Simulation summary

Calculations on monoclinic Fe5Pt3Ni2 (P2/m) with LDA (remark: doubtful) yield a magnetic moment per atom of 1.5 μ_B/atom.
Calculations on wurtzite InN (P63mc) (-0.75% biaxial strain in the (0001) plane) with PBE yield a frequency of the lowest Γ-point optical mode (negative values denote imaginary frequencies) of 82.20 cm⁻¹.
With MACE-MPA-0 (machine-learned potential), we obtain for Mo10Ge3Si3 (Fmm2) a mean atomic volume of 15 Å3/atom.
Calculations on β-PdZn (P4/mmm) with rSCAN yield a DOS near E_F (about ±0.2 eV) of 0.209 states/eV per atom and a mean carrier speed at the Fermi energy of 11.81 10⁵ m/s.
Calculations on tetragonal NaYBi (I4/mmm) with rSCAN yield a DOS near E_F (about ±0.2 eV) of 0.423 states/eV per atom.
With PBE, we obtain for Li2CdPd (Fm-3m) a DOS near E_F (about ±0.2 eV) of 0.325 states/eV per atom.
With BLYP, we obtain for CoNiGe2 (Pmn21) a DOS near E_F (about ±0.2 eV) of 0.448 states/eV per atom.
Calculations on H2CdO2 (P-3m1) with MACE-MPA-0+D3(BJ) (machine-learned potential) yield a frequency of the lowest Γ-point optical mode (negative values denote imaginary frequencies) of 225.4 cm⁻¹.
Calculations on ScAlN2 (P4/mmm) (at 6 GPa) with PBE yield a frequency of the lowest Γ-point optical mode (negative values denote imaginary frequencies) of 183.8 cm⁻¹.
With MACE-MPA-0+D3(BJ) (machine-learned potential), we obtain for tetragonal La2ScAlO6 (I4/m) (+2% [100] uniaxial strain) a mean atomic volume of 12 Å3/atom.
Calculations on cubic Ge (germanium) (Ia-3) (pressure: 2.5 GPa) with PBE yield a theoretical band gap of 0.0 eV.
Calculations on RbAgF3 (Pm-3m) with r2SCAN yield an isotropic Poisson ratio (VRH) of 0.362, a polycrystalline longitudinal sound velocity of 4.374 km/s, an isotropic aggregate V_S of 2.035 km/s and a Debye temperature (elastic) of 268.2 K.
As measured, CsCl (Pm-3m) has a highest zone-centre phonon of 101 cm⁻¹ (film, far-infrared transmission). With PBEsol, we obtain for B2 caesium chloride (pressure: 2 GPa) (remark: without LO-TO splitting) a maximum zone-center phonon frequency (no LO-TO splitting) of 120 cm⁻¹.
Calculations on tetragonal Pb2CuTeO6 (I4/m) with LDA yield a magnetic moment per atom of 0.1 μ_B/atom.
With PET-OMAD-S (machine-learned potential), we obtain for trigonal Ba2TiSbS6 (P-3m1) a frequency of the lowest Γ-point optical mode (negative values denote imaginary frequencies) of 19.34 cm⁻¹.
Calculations on MnFeGe2 (P21) with PBE yield a DOS near E_F (about ±0.2 eV) of 0.703 states/eV per atom, a near-E_F spin polarization of -63.60 % and a maximum local spin moment of 1.981 μB.